Experiment gives P2Pd3S8 (P-3m1) a volume of 22.54 Å³/atom (diffraction). When P2Pd3S8 (space group #164) is calculated with PBE, the cell volume per atom is 27 Å³ per atom.
When Ga2O4Zn spinel is calculated with PBE0, the cell volume per atom is 10 Å³ per atom.
When B3Ba5FO9 (Pnma) is measured, the volume is 16.12 Å³/atom (293 K, diffraction). When B3Ba5FO9 (space group #62) is calculated with PBE, the cell volume per atom is 17 Å³ per atom.
Experimentally, In2Li2S6Si (Cc) has a volume of 21.87 Å³/atom (296 K, diffraction). We ran optB86b-vdW on In2Li2S6Si (space group #9) and found that its cell volume per atom is 22 Å³ per atom.
When Li2O4W (R-3) is measured, the volume is 13.61 Å³/atom (diffraction). When Li2O4W-I is calculated with PBEsol, the cell volume per atom is 14 Å³ per atom.
When EuP2Zn2 (space group #164) is calculated with AM05, the cell volume per atom is 19 Å³ per atom.
When CHf2Sn MAX phase is calculated with PBE+D3, the cell volume per atom is 17 Å³ per atom.
In experiments on SrO2 (I4/mmm), the volume is 13.76 Å³/atom (diffraction). When SrO2 (space group I4/mmm) is calculated with vdW-DF3-opt2, the cell volume per atom is 14 Å³ per atom.